DFT results

crystal	symmetry	case	functional	remark	result	observed
Si2CGe	Fmm2	uniaxial strain ∥ [001]: -1.6%	GFN1-xTB (tight binding)	-	density of states within about 0.2 eV of the Fermi level 0.083 states/eV per atom; energy relative to the unstrained cell 1.785 meV/atom; uniaxial stress, positive in tension -1.993 GPa	-
KAgF2	P63/mmc	biaxial ε∥ = +1.5%, (11-20) plane	r²SCAN+D3(BJ)	without LO-TO splitting	top optical phonon 355 cm-1	-
TiMoTe4	P-6m2	-	r2SCAN meta-GGA	-	calculated band gap 0.00 eV	-
ordered Na0.5Li0.5O	P-6m2	-	r2SCAN meta-GGA	-	highest zone-centre vibration of the computed cell 739.0 cm⁻¹	-
moncheite (PtTe2)	-	uniaxial strain ∥ [11-20]: +1%	r2SCAN meta-GGA	-	mean transverse strain -0.489 %	-
B2 ZnY	-	-	DFT (PBEsol)	-	volume 21.8 Å³/atom	volume = 22.56 Å³/atom (diffraction)
MgCdHgTe3	Cm	-	r2SCAN meta-GGA	-	hole mass (harmonic mean over directions) 0.251 m_e; shear modulus (Hill average) 13.81 GPa; Young's modulus (Hill average) 37.09 GPa; Poisson's ratio (Hill average) 0.343; longitudinal speed of sound in a polycrystal 3.176 km/s	-
ScRhPt2	P4/mmm	-	TM	-	volume 15.2 Å³/atom	-
ScHf2B6	P6/mmm	-	DFT (PBEsol)	-	energy of formation -1.04 eV/atom	-
ZnAlAsO	Pca21	-	DFT (PBEsol)	-	volume 16.3 Å³/atom	-
MgPb3S4	P3m1	-	r2SCAN meta-GGA	-	calculated band gap 1.37 eV	-
cubic LaH2	-	biaxial ε∥ = +2%, (110) plane	r²SCAN+D4	-	density of states within about 0.2 eV of the Fermi level 0.309 states/eV per atom; mean Fermi velocity 5.272 10⁵ m/s; Drude plasma energy (mean over directions) 3.932 eV; resistivity times mean free path, ρλ (mean over directions) 17.50 10⁻¹⁶ Ω m²; energy relative to the unstrained cell 5.188 meV/atom; mean in-plane stress, positive in tension 2.693 GPa	LaH2 (Fm-3m): plasma energy = 3.88 eV (film, ellipsometry)